DFT results

PtFe₅ in C2/m, moments aligned ferromagnetically by HSE06 => magnetization M 2.6 μB/atom
WCl₆ in R3̄, under 3 GPa pressure by HLE17 (remark: doubtful) => average electron effective mass 1.22 m_0
Mg₂CdZnTe₄ in I4̄2m, biaxially strained by +2% in the (001) plane, cell otherwise fixed by PBEsol => average electron effective mass 0.12 m_0
BaSrLaBiO₆ in Cm by GW (G0W0@r2SCAN) => theoretical lowest direct band-gap energy E_dir 4.125 eV, median energy of optical excitations 9.654 eV
MnCu₅ in Amm2 by HSE06 (remark: not the ground state; doubtful: it includes the strain energy of another functional's geometry) => ΔE_f 0.1 eV/atom
BaAl₂S₄ in I422 by rSCAN (remark: doubtful: it includes the strain energy of another functional's geometry) => ΔE_f -1.7 eV/atom
Mg₃Cd₃Se₂Te₄ in P3m1 by MACE-MPA-0 (machine-learned potential) (remark: without LO-TO splitting) => highest Γ-point phonon frequency 280 cm⁻¹
WRu2Co in Pmm2 by HSE06 => ΔE_f 0.2 eV/atom
GeSn3O8 in P2/m by PBE0@PBE => theoretical band gap E_g 3.4 eV
C₁₆H₆F₄N₂O₂ in P2₁/c, under 2 GPa pressure by rVV10 => volume 9 Å³/atom [measured: C16H6F4N2O2 (P21/c) at ambient pressure: volume = 10.29 Å³/atom (100 K, diffraction)]
CsKLaBiS₄ in P2/m, keeping the CsKLaBiSe₄ lattice by HSE06 => theoretical lowest direct band-gap energy E_dir 2.667 eV
RhAgNiAl₅ in P3m1, under 6 GPa pressure by HSE06 => D(E) averaged from about 0.2 eV below to about 0.2 eV above E_F 0.167 states/eV per atom